{"formula": "Al(1 1 0)", "sg": "I4/mmm", "case": "thickness t = 22.0 Å", "xc": "DFT (PBEsol)", "vacuum work function [eV]": 4.34, "experimental value": "Al (fcc, Fm-3m): work function 4.28 eV ((110) face)"}
{"formula": "CPb₃", "sg": "Pmmn", "xc": "DFT (r2SCAN)", "lattice constant a [Å]": 3.658, "cell length b [Å]": 8.412, "unit-cell parameter c [Å]": 7.549, "mass density [g/cc]": 9.058, "avg. NN distance r_NN [Å]": 2.289, "average Pb nearest-neighbor distance [Å]": 2.292}
{"formula": "LiCrSe₂(101̄0)", "sg": "P3̄m1", "case": "thickness t = 9.5 Å", "xc": "hybrid DFT (HSE06)", "E_surf [J m-2]": 0.69}
{"formula": "La₂Ni₃IrGe₄", "sg": "Cmm2", "xc": "optB88-vdW", "DOS near E_F (about ±0.4 eV) [states/eV per atom]": 0.691}
{"formula": "AgGa₇", "sg": "Fm3̄m", "case": "neutral H interstitial, silver-rich, 32 atoms/cell", "xc": "optPBE-vdW", "remark": "doubtful: it includes the strain energy of another functional's geometry", "defect formation energy [eV]": 0.95}
{"formula": "Cu₃Co", "sg": "R3̄m", "xc": "DFT (r2SCAN)", "DOS near E_F (about ±0.4 eV) [states/eV per atom]": 0.475, "spin polarisation of the electronic states near the Fermi level [%]": -40.96, "highest spin moment of any atom [μ_B]": 1.778}
{"formula": "LiSr₃IrO₆", "sg": "R3̄c", "case": "Ba at the Sr position, 1 in every 12 substituted", "xc": "DFT (r2SCAN)", "lattice constant a [Å]": 9.680, "unit-cell parameter c [Å]": 11.17, "mean dopant–neighbour distance over the 8 closest atoms [Å]": 2.704, "ΔV_atom/V_atom [%]": 1.548}
{"formula": "LaTlSeTe(112̄0)", "sg": "R3m", "case": "thickness t = 4.5 Å", "xc": "hybrid DFT (HSE06)", "avg. NN distance r_NN [Å]": 2.964, "geometric slab thickness excluding atomic radii [Å]": 2.543, "shortest nearest-neighbor distance [Å]": 2.815}